formula	space group	system	theory	remark	result	expt.
AgK3Te	No. 176	-	revTPSS	doubtful	DOS near EF (about ±0.2 eV) 0.406 states/eV per atom	-
Mg2SiO4	Fddd	-	PET-MAD-S 1.6 (machine-learned potential)	-	average volume per atom 10.4 Å3/atom	Mg2SiO4 (Pnma): volume = 10.37 Å³/atom (295 K, diffraction)
Bi2As2STe5	No. 160	-	DFT-LDA	-	average volume per atom 28.3 Å3/atom	-
Ba4Te3O	No. 221	-	r2SCAN meta-GGA	doubtful	orientationally averaged electronic relative permittivity εr,∞ 5.229; n_avg (long-wavelength limit, mean over directions) 2.287	-
InMnVH6	P312	-	rMGGAC	doubtful	DOS near EF (about ±0.2 eV) 0.124 states/eV per atom; spin polarization near EF 56.91 %; largest single-site spin moment (m_max) 1.679 Bohr magnetons	-
Ag2Y2Se3S	No. 8	-	r2SCAN meta-GGA	-	εs 13.7	-
CoMgSb	No. 216	-	DFT-LDA	-	lowest zone-center optical phonon frequency (negative if imaginary) 196.5 cm-1	-
Al2InSbAs2	No. 156	-	PET-OMAD-S (machine-learned potential)	without LO-TO splitting	highest-frequency Γ mode without LO–TO splitting 351 cm-1	-
BeCd2MgS4	No. 6	-	r2SCAN meta-GGA	-	hole conductivity effective mass (directional harmonic mean) 0.618 m0	-
KTlO2	P-3m1	-	SCAN0	-	theoretical energy band gap 2.95 eV	-
CoIrNb	No. 194	under an applied pressure of 8 GPa	optB86b-vdW	-	average volume per atom 13.6 Å3/atom	-
As2Se3 (arsenic selenide)	No. 164	under an applied pressure of 1 GPa	r2SCAN+rVV10	-	average volume per atom 22.8 Å3/atom	As2Se3 (P21/c) at ambient pressure: volume = 25.93 Å³/atom (diffraction)
ZnIn5	No. 12	-	HSE12s	doubtful: it relaxed to a cell whose proportions differ from the given one's by over 8%	average volume per atom 25.1 Å3/atom	-
CoMoEuP2	No. 119	-	r2SCAN meta-GGA	doubtful: it relaxed to a cell whose proportions differ from the given one's by over 8%	DOS near EF (about ±0.2 eV) 0.921 states/eV per atom; spin polarization near EF 49.80 %; Hill-averaged shear modulus GH 30.36 GPa; polycrystalline Young's modulus (Hill) 80.60 GPa; C11 169.2 GPa; C12 67.77 GPa	-
HfIn2Ga	I-4m2	-	HISS	-	lowest zone-center optical phonon frequency (negative if imaginary) 60.23 cm-1	-
PbSn5Se6	C2/m	+1.2% shear strain between [001] and [010]	r2SCAN+rVV10	-	strain energy 0.411 meV/atom; shear component of the stress tensor 0.405 GPa	-